At the r²SCAN level, trigonal In3Sc2AlN6 (P31m) shows a calculated band gap of 2.00 eV. At the PET-OMat-S+D3(BJ) (machine-learned potential) level, trigonal SnZr3SSe7 (P3m1) shows a shear modulus (Hill average) of 24.36 GPa, a Young's modulus (Hill average) of 60.34 GPa, an elastic constant C11 of 107.7 GPa, an elastic constant C12 of 25.91 GPa, an elastic constant C13 of 14.06 GPa and an elastic constant C33 of 50.11 GPa. According to GGA-PBEsol, rhombohedral BiFeO3 (R3m) has a volume of 11.8 Å³/atom. In experiments on BiFeO3 (R3c), the volume is 12.46 Å³/atom (298 K, diffraction). At the GGA-PBE level, tetragonal Ga2Al2PSb3 (P-4m2) (on the lattice of Ga2Al2AsSb3) shows a calculated smallest direct gap of 0.588 eV.